Computed values

Crystal & Space group & Functional & Remark & Bulk elastic modulus [GPa] & experiment \\
\hline
α-BiB3O6 & C2 & HSE06+D3 & - & 55 & bulk modulus 38 GPa (high-pressure powder XRD) \\
Ti2CS & P63/mmc & vdW-DF2 & - & 154 & bulk modulus 191 GPa (powder, synchrotron X-ray diffraction in a diamond anvil cell to 47 GPa) \\
LaB6 & Pm-3m & rVV10 & - & 174 & bulk modulus 164 GPa (CaB6 type) \\
pyrite iron disulfide & - & rev-vdW-DF2 & - & 163 & bulk modulus 140 GPa (pyrite, 298 K) \\
AlB2-type zirconium diboride & - & r2SCAN+D3 & - & 249 & bulk modulus 215 GPa (AlB2 type) \\
chalcopyrite copper indium diselenide & I-42d & B3LYP & - & 49 & bulk modulus 62 GPa (chalcopyrite) \\
NbFeSb & F-43m & B3LYP & - & 169 & - \\
zinc-blende BP & F-43m & AM05 & - & 168 & bulk modulus 173 GPa (zinc blende, elastic measurements) \\
YAB (YAB) & - & PBE, Reuss's bound, as under hydrostatic pressure & - & 176 & - \\
B1 cerium monosulfide & - & SCAN & - & 74 & bulk modulus 82 GPa \\
lutetium nickel borocarbide & I4/mmm & GGA-PBEsol & - & 208 & - \\
hexagonal pentatitanium trisilicide & - & r2SCAN+rVV10 & - & 151 & bulk modulus 140 GPa (single crystal, Hill average of elastic constants measured by resonance) \\
nickel orthosilicate & Fd-3m & vdW-DF2 & - & 178 & bulk modulus 226 GPa (spinel, single crystal, 298 K, adiabatic) \\
alpha-arsenic & - & r²SCAN & it relaxed far from the starting structure & 20 & bulk modulus 41.2 GPa (single crystal, single-crystal X-ray diffraction in helium at room temperature) \\
Ta4AlC3 MAX phase & - & AM05 & - & 252 & bulk modulus 261 GPa (high-pressure X-ray diffraction) \\
alpha-bismuth telluride & - & GGA-PBEsol & - & 34 & bulk modulus 37.4 GPa (at room temperature) \\